DFT results

Formula	Symmetry	System	Theory	Remark	Theoretical band gap [eV]	observed
tetragonal GeS4SbY	I-4m2, no. 119	on the lattice of GeBiSbS4	DFT (PBE)	-	0.0	-
trigonal GaInN2	P3m1, no. 156	-	SCAN	-	0.6	In0.5Ga0.5N (alloy, wurtzite, P63mc): band gap 1.75 eV (film, 295 K, optical absorption)
trigonal C2SiZr	P3m1, no. 156	-	DFT (PBEsol)	-	0.7	-
monoclinic CdHgMg2Te4	Cm, no. 8	-	hybrid DFT (HSE06)	-	1.8	-
GeP	-	sheet, +1% biaxial strain in its plane	PBE0@PBE	-	2.9	-
monoclinic GeO4Si	P2, no. 3	-1% uniaxial strain along [001]	HSE06@PBE	-	6.4	-
cubic Fe4HfY	F-43m, no. 216	spins alternating (001) planes	DFT (PBEsol)	-	0.0	-
BiMnSbTe4	-	free-standing 2D crystal	hybrid DFT (HSE06)	-	1.3	-
monoclinic BFe2Sb	P2_1, no. 4	-	RPBE	-	0.0	-
tetragonal C2Sc3Tl2V3	P-4m2, no. 115	+1% biaxial strain in the (110) plane	DFT (LDA)	-	0.0	-
cubic MgO8Sc4Zn	F-43m, no. 216	+1.2% uniaxial strain along [001]	rev-vdW-DF2	-	3.5	-
orthorhombic Al2HfO6Pb	Imm2, no. 44	-1% biaxial strain in the (010) plane	HSE06@PBE	-	4.5	-
rhombohedral AgAsIIn	R3m, no. 160	-	rev-vdW-DF2	doubtful: so small a gap may close between the k-points	0.1	-
monoclinic Pb2Se4Si	P2_1/c, no. 14	+3% uniaxial strain along [001]	WC	-	1.7	-
orthorhombic hafnium titanate (HfTiO4)	Pmmn, no. 59	-	SCAN	-	2.7	HfTiO4 (orthorhombic, Pbcn): optical gap 3.42 eV (nanostructure, nanocrystalline sputtered film, allowed indirect transition, optical transmission)
Li2ClI	P4mm	-	LDA+U	-	4.4	-